At the LDA level, rock-salt ZrC (under an applied pressure of 3 GPa) shows a volume of 12.4 Å³/atom. As measured, ZrC (Fm-3m) at ambient pressure has a volume of 12.98 Å³/atom (298 K, diffraction). At the PBEsol level, rock-salt MgS (Fm-3m) ((001)-plane biaxial strain: -1%) shows a volume of 17.1 Å³/atom. Measurements on unstrained MgS (Fm-3m) find a volume of 17.61 Å³/atom (diffraction). According to PBEsol, tetragonal ordered Sc0.5Al0.5N (P-4m2) has a volume of 12.3 Å³/atom. At the LDA level, fcc Ag shows a volume of 16.1 Å³/atom. As measured, Ag (Fm-3m) has a volume of 17.06 Å³/atom (diffraction). According to PET-OMat-S+D3(BJ) (machine-learned potential), trigonal BaCd2P2 (P-3m1) has a volume of 25.1 Å³/atom. According to PET-OMAD-S (machine-learned potential), tetragonal WB has a volume of 10.3 Å³/atom. In experiments on it, the volume is 10.27 Å³/atom (diffraction). At the r2SCAN+rVV10 level, sphalerite-type CdTe shows a volume of 34.8 Å³/atom. In the lab, it shows a volume of 34.01 Å³/atom (diffraction). At the SevenNet-l3i5 (machine-learned potential) level, rhombohedral WVN (R3m) shows a volume of 11.4 Å³/atom. According to PBEsol+D3, α-quartz SiO2 (uniaxially strained by +2.4% along [0001]) has a volume of 11.8 Å³/atom. In experiments on unstrained SiO2 (P3221), the volume is 12.55 Å³/atom (diffraction). At the RPBE level, rock-salt ZnO shows a volume of 10.5 Å³/atom. Experimentally, ZnO (P63mc) has a volume of 11.90 Å³/atom (298 K, diffraction). At the LDA level, half-Heusler MgCuBi shows a volume of 20.5 Å³/atom. According to PBEsol, orthorhombic RePt (Pmma) has a volume of 14.6 Å³/atom.